ZnMg₃SeTe₃ (space group Pmm2) was studied in DFT (PBEsol), where its volume equals 30.1 Å³/atom.
Within DFT (PBEsol), Rb₂Au₂SeS (space group Amm2) is found to have a volume of 30.7 Å³/atom.
Within DFT (r2SCAN), YScSb (space group P4/nmm) is found to have a volume of 25.6 Å³/atom.
Within PBEsol+D3(BJ), Ga₃AlSb₄ (space group P4̄3m) (at 8 GPa) is found to have a volume of 25.3 Å³/atom.
Zr₃Ga (space group P6₃/mmc) was studied in MS1, where its volume equals 20.6 Å³/atom.
SrPd2GaP (space group I4mm) was studied in hybrid DFT (HSE06), where its volume equals 18.9 Å³/atom.
Within hybrid DFT (HSE06), CsRb₃Ni₂O₄ (space group Amm2) is found to have a volume of 24.2 Å³/atom.
Within DFT (LDA), Ga3AlAs3Sb (space group R3m) is found to have a volume of 23.6 Å³/atom.
RhPt₂ (space group Immm) was studied in r2SCAN-L, where its volume equals 15.1 Å³/atom.
Within AM05, MnP-type nickel monogermanide (+1.6% biaxial strain in the (010) plane) is found to have a volume of 13.2 Å³/atom. Experimentally, unstrained NiGe (Pnma) has a volume of 13.40 Å³/atom (diffraction).
Within r2SCAN+D3(BJ), CuC₄N₂H₄Cl₂ (space group C2/m) (at 3 GPa) is found to have a volume of 10.3 Å³/atom. Measurements on CuC4N2H4Cl2 (C2/m) at ambient pressure find a volume of 11.66 Å³/atom (293 K, diffraction).
Within r2SCAN+D3(BJ), HfSTe (space group R-3m) is found to have a volume of 26.8 Å³/atom.
Within r2SCAN+rVV10, W₂STe₂Se (space group Cm) is found to have a volume of 22.5 Å³/atom.
TaHfSe₄ (space group P2/m) was studied in rVV10, where its volume equals 24.1 Å³/atom.
Within DFT (r2SCAN), W₄TaN₅ (space group P6̄m2) is found to have a volume of 10.3 Å³/atom.
NbMo₃S₂Se₆ (space group P3m1) was studied in HSE06+D3(BJ), where its volume equals 18.6 Å³/atom.
Within DFT (LDA), TiRh₇ (space group Fm3̄m) is found to have a volume of 13.3 Å³/atom.
BaSi2 (space group P63mc) was studied in DFT (PBEsol), where its volume equals 25.7 Å³/atom. When BaSi2 (P-3m1) is measured, the volume is 25.20 Å³/atom (diffraction).
Within DFT (PBEsol), α-aluminium (-2.4% uniaxial strain along [111]) (remark: doubtful: the k-mesh, or the interpolation on it, may be too coarse) is found to have a volume of 16.0 Å³/atom. In experiments on unstrained Al (Fm-3m), the volume is 16.41 Å³/atom (diffraction).
SrNi3Si2 (space group P6/mmm) was studied in revTPSS, where its volume equals 14.5 Å³/atom.
Within DFT (LDA), Hf₂ZrN (space group Immm) is found to have a volume of 16.7 Å³/atom.
Within DFT (r2SCAN), RuRhPtAl₃ (space group Amm2) (-3% biaxial strain in the (001) plane) is found to have a volume of 13.0 Å³/atom.
Within PET-MAD-S 1.6 (machine-learned potential), Ca₃La₃As₂PS₃ (space group Cm) is found to have a volume of 26.5 Å³/atom.
Within DFT (r2SCAN), Ca₂AgO₆I (space group R3) (+3% uniaxial strain along [1-100]) (remark: doubtful: this method may have relaxed the cell to another structure than the given one) is found to have a volume of 14.0 Å³/atom.
MnCo2Ge (space group Fm-3m) (+0.8% uniaxial strain along [111]) was studied in MACE-MPA-0 (machine-learned potential), where its volume equals 11.9 Å³/atom.
Within PET-OMat-S (machine-learned potential), SrGa2Si2 (space group P-3m1) is found to have a volume of 23.1 Å³/atom.
Within PET-OMAD-S (machine-learned potential), ZrTiPt (space group Imma) is found to have a volume of 17.4 Å³/atom.
MgAuZn2Se4 (space group I-42m) (+2.4% biaxial strain in the (001) plane) was studied in HISS, where its volume equals 24.5 Å³/atom.
Within DFT (PBEsol), Al₇P₂As₃Sb₂ (space group R3m) (+3% biaxial strain in the (10-10) plane) is found to have a volume of 24.8 Å³/atom.
CsScSe₂ (space group R3m) was studied in N12, where its volume equals 28.4 Å³/atom.
Within hybrid DFT (HSE06), PbSi3CGe3 (space group Amm2) is found to have a volume of 19.0 Å³/atom.
W₂VSi₂Ge (space group Cmmm) was studied in DFT (r2SCAN), where its volume equals 14.2 Å³/atom.